Simulation summary

## Fe2GaAs (P2_1, no. 4), (001) plane strained biaxially by -2%
LDA results
V/N: 11.6 Å^3/atom

## ordered Sr0.5Ca0.5ZrO3 (I-42m, no. 121)
MACE-MPA-0 (machine-learned potential) results
V/N: 14.0 Å^3/atom

## ordered W0.75Mo0.25Se2 (Pmm2, no. 25), (010) plane strained biaxially by +2%
GFN1-xTB (tight binding) results
V/N: 19.7 Å^3/atom

## Sr2InSbN4 (C2/m, no. 12), (001) plane strained biaxially by -0.75%
PBE results
V/N: 14.8 Å^3/atom

## ordered Sn0.5Ge0.5 (C2/m, no. 12)
PBEsol results
V/N: 22.6 Å^3/atom

## La2PbSnSe6 (I4/m, no. 87)
PBE results
V/N: 29.9 Å^3/atom

## Mg3Cu3As4 (P-43m, no. 215)
PBE results
V/N: 20.4 Å^3/atom

## In3Ga2SbN6 (P3m1, no. 156)
PET-OMAD-S (machine-learned potential) results
V/N: 14.5 Å^3/atom

## Ge2Si3C3Sn2 (R3m, no. 160)
PET-OMat-S (machine-learned potential) results
V/N: 17.1 Å^3/atom

## alpha-Co (P6_3/mmc, no. 194)
optB88-vdW results
V/N: 10.7 Å^3/atom
experimental value: volume = 11.07 Å³/atom (diffraction)

## InAl3As4 (Pm), at 0.5 GPa
PBEsol results
V/N: 23.9 Å^3/atom

## Mn3Co2Ni7 (P2/m), -1.6% biaxial strain in the (001) plane
PBEsol results
V/N: 10.4 Å^3/atom

## Ga2AlAs3 (I-4m2, no. 119)
MACE-MPA-0 (machine-learned potential) results
V/N: 23.6 Å^3/atom

## 2H-CuInO2 (P63/mmc)
PBE results
V/N: 14.1 Å^3/atom
experimental value: CuInO2 (R-3m): volume = 13.60 Å³/atom (diffraction)

## B2 CoAl (Pm-3m, no. 221), ε_[111] = +3%, uniaxial
PBE results
V/N: 11.9 Å^3/atom

## ScVS2Se2 (P3m1, no. 156)
PBE+D3(BJ) results
V/N: 20.0 Å^3/atom

## Ni, relaxed from fcc
MACE-MPA-0 (machine-learned potential) results
V/N: 10.9 Å^3/atom
experimental value: volume = 10.94 Å³/atom (293 K, diffraction)

## Ti5CN4 (R-3m), -3% biaxial strain in the (11-20) plane
PET-OMat-S (machine-learned potential) results
V/N: 9.3 Å^3/atom

## Na3As-type Na3Sb, (0001) plane strained biaxially by -1.5%
PBE+D3(BJ) results
V/N: 27.1 Å^3/atom
experimental value: unstrained Na3Sb (P63/mmc): volume = 29.48 Å³/atom (diffraction)

## DyFeCo4 (P-6m2, no. 187), (0001) plane strained biaxially by +1%
SevenNet-l3i5 (machine-learned potential) results
V/N: 14.1 Å^3/atom

## ordered Sn0.5Ge0.5O2 (P2_1/c, no. 14), (001) plane strained biaxially by +3%
rigid-ion Morse (force field) results
V/N: 11.1 Å^3/atom

## NiAs-type TiTe
PET-OMAD-S (machine-learned potential) results
V/N: 20.5 Å^3/atom
experimental value: volume = 20.34 Å³/atom (diffraction)

## cubic perovskite LaInO3
PBEsol results
V/N: 14.0 Å^3/atom
experimental value: LaInO3 (Pnma): volume = 13.97 Å³/atom (295 K, diffraction)

## GeSb2S4 (R3m, no. 160), (0001) plane strained biaxially by -0.8%
rev-vdW-DF2 results
V/N: 23.1 Å^3/atom